Simulation summary

VMo2Si3C6 [P3m1], ε_[1-100] = +3%, uniaxial
functional: HSE06 hybrid DFT
electronic density of states near the Fermi level (within about 0.4 eV): 0.197 states/eV per atom

Mg2HgO3 [P2/m]
functional: MACE-MPA-0 (machine-learned potential)
ΔE_f: -1.82 eV per atom

Ag2CuAu9 [C2/m]
functional: DFT (PBEsol)
average distance from the Au site to the atoms in its nearest-neighbour shell: 2.854 angstrom

Li2BeSnSe4 [I-4]
functional: SG4
mean atomic volume: 22.6 Å³/atom

AgCuHgSnS4 [I-4]
functional: DFT (PBEsol)
mean atomic volume: 22.4 Å³/atom

Sc4AsTeSe3 [P1], Cm order
functional: r2SCAN+SOC
theoretical electronic band gap: 0.00 eV

Pb2Zn3Te5 [R3m], pressurized to 3 GPa
functional: r2SCAN meta-GGA
m_e*: 0.60 m_e

Ta3ReS8 [P-6m2]
functional: r2SCAN+D3(BJ)
cell parameter a: 3.305 angstrom
unit-cell edge length c: 24.22 angstrom
mass density: 7.144 g/cm3
average nearest-neighbor distance: 2.444 angstrom
minimum first-shell distance around Ta: 2.456 angstrom
longest Ta–neighbour distance in the first coordination sphere: 2.467 angstrom

orthorhombic inverse perovskite Ca3SiO [Pnma], +1% isotropic strain within the (010) plane
functional: HSEsol
theoretical minimum vertical band gap: 0.536 eV
measured: unstrained Ca3SiO (Pnma): band gap = 0.87 eV (powder, diffuse reflectance)

Cd2SnGeAs4 [Aem2]
functional: TM
remark: doubtful: it includes the strain energy of another functional's geometry
ΔE_f: -0.01 eV per atom

Y4SnGeSe2 [P2/m]
functional: r2SCAN meta-GGA
mean distance between the yttrium site and the 6 closest atoms: 2.972 angstrom

LaGe [F-43m]
functional: DFT (PBEsol)
theoretical electronic band gap: 0.00 eV
measured: LaGe (Pnma): band gap = 0 eV (a metal, no gap)

InS [P-3m1]
functional: DFT-LDA
mean atomic volume: 24.9 Å³/atom
measured: InS (Pnnm): volume = 23.29 Å³/atom (diffraction)

Fr4ZnP2 [R-3m], keeping the Fr4CdP2 lattice
functional: DFT (PBEsol)
bulk modulus K: 11 GPa

WCo3Si4 [R3]
functional: MS-PBEl
electronic density of states near the Fermi level (within about 0.2 eV): 0.721 states/eV per atom

WRu5Al4 [P4/mmm], pressurized to 5 GPa
functional: HSE06 hybrid DFT
electronic density of states near the Fermi level (within about 0.2 eV): 0.397 states/eV per atom